DFT results

crystal  space group  system  method  remark  result  lab value
monoclinic AlInS2O  C2  -  r²SCAN+D3(BJ)  -  volume 16.1 Å³ per atom  -
cubic Li2O  Fm-3m  -  PBE+D3(BJ)  -  calculated bandgap 5.08 eV  optical gap 6.6 eV (optical absorption)
InSb-I(110)  -  11.5 Å slab  DFT-PBE  -  electron affinity 3.88 eV  electron affinity 4.59 eV (single crystal, (110) face, photoelectric threshold minus gap)
triclinic Si3GeN4O2  P1  -  DFT-PBE  -  calculated bandgap 4.06 eV  -
orthorhombic NiTiSi(100)  Pnma  9.2 Å slab  DFT-PBE  -  vacuum work function 4.70 eV  -
ZrO2  Pca21  (100) surface, 8.0 Å film  DFT (LDA)  doubtful  electron affinity 4.25 eV  ZrO2 (phase not stated): electron affinity 2.4 eV
tetragonal MnCuAs(100)  P4/nmm  8.9 Å slab  DFT-PBEsol  not the ground state  net magnetization 1.05 Bohr magnetons per atom  -
rhombohedral perovskite CuLaO3(11-20)  -  5.5 Å slab  DFT-PBEsol  -  avg. NN distance rNN 1.962 angstrom; height difference between the highest and lowest nuclei in the film 4.719 angstrom; shortest interatomic distance 1.830 angstrom  -
NbWMoSi6  Imm2  -  DFT-PBE  -  near-Fermi-level density of states (DOS, window half-width ≈ 0.4 eV) 0.241 states/eV per atom  -
ZnTiO3  Pna21  (010) surface, 5.1 Å film  DFT-r2SCAN  -  surface energy γ 1.22 J/m2  -
orthorhombic Li3PS4  Fmm2  Ge-for-P substitution (Ge_P), -0.75% biaxial strain in the (110) plane (indexed on the ordered cell), 1 in 4  DFT-PBE  -  a-axis lattice constant 7.837 angstrom; unit-cell parameter b 8.091 angstrom; cell parameter along the c axis 10.12 angstrom; average nearest-neighbor distance at the 4-coordinate dopant site 2.232 angstrom; ΔV/V (per-atom volumes) 1.236 %  -
rhombohedral AlGaO3  R32  Ge-for-Ga substitution (Ge_Ga), 25% Ge-doped  DFT-PBEsol  doubtful: the moment doesn't fit the electron count, so bands are partly filled on this k-mesh  calculated largest gap near EF 2.665 eV; calculated HOMO-LUMO energy gap ΔEHL 0.000 eV  AlGaO3 (alloy, R-3c): band gap 6.45 eV (film, XPS energy-loss onset)